Calculated properties

At the PET-MAD-S 1.6 (machine-learned potential) level, Al2 B1 Ga1 Sb4 (No. 156) shows an atomic volume of 26.4 Å³/atom. According to DFT-PBEsol, La1 Lu1 O7 Si2 (No. 5) has an atomic volume of 13.3 Å³/atom. At the AM05+SOC level, Rb2CaMgBi2 (P-4m2) shows an atomic volume of 39.3 Å³/atom. At the PET-OMat-S+D3(BJ) (machine-learned potential) level, rhombohedral silver fulminate (AgNCO) (at 12 GPa) shows an atomic volume of 12.3 Å³/atom. Experimentally, AgNCO (R-3) at ambient pressure has a volume of 16.27 Å³/atom (diffraction). At the DFT-PBEsol level, wurtzite AlAs (No. 186) shows an atomic volume of 22.9 Å³/atom. Measurements on AlAs (F-43m) find a volume of 22.67 Å³/atom (diffraction). At the r²SCAN+rVV10 level, TaV2S6 (R-3) (remark: doubtful) shows an atomic volume of 18.7 Å³/atom. At the DFT-PBEsol level, MgScPtAg intermetallic (No. 216) shows an atomic volume of 17.2 Å³/atom. At the PET-OMat-S (machine-learned potential) level, S1 Te1 Zn2 (No. 156) (+2.4% biaxial strain in the (11-20) plane) shows an atomic volume of 25.5 Å³/atom. At the vdW-DF-cx level, CuAl2-type AgIn₂ (at 2 GPa) shows an atomic volume of 21.4 Å³/atom. In the lab, AgIn2 (I4/mcm) at ambient pressure shows a volume of 22.17 Å³/atom (diffraction). At the DFT-PBEsol level, CaAgBiO4 (I-4) shows an atomic volume of 19.8 Å³/atom. At the PET-OMat-S (machine-learned potential) level, rock-salt MgSe (Fm-3m) (-2% uniaxial strain along [111]) shows an atomic volume of 20.6 Å³/atom. At the BEEF-vdW level, tetragonal HfO₂ (-3.6% biaxial strain in the (001) plane) shows an atomic volume of 10.8 Å³/atom. In experiments on unstrained HfO2 (P21/c), the volume is 11.53 Å³/atom (diffraction).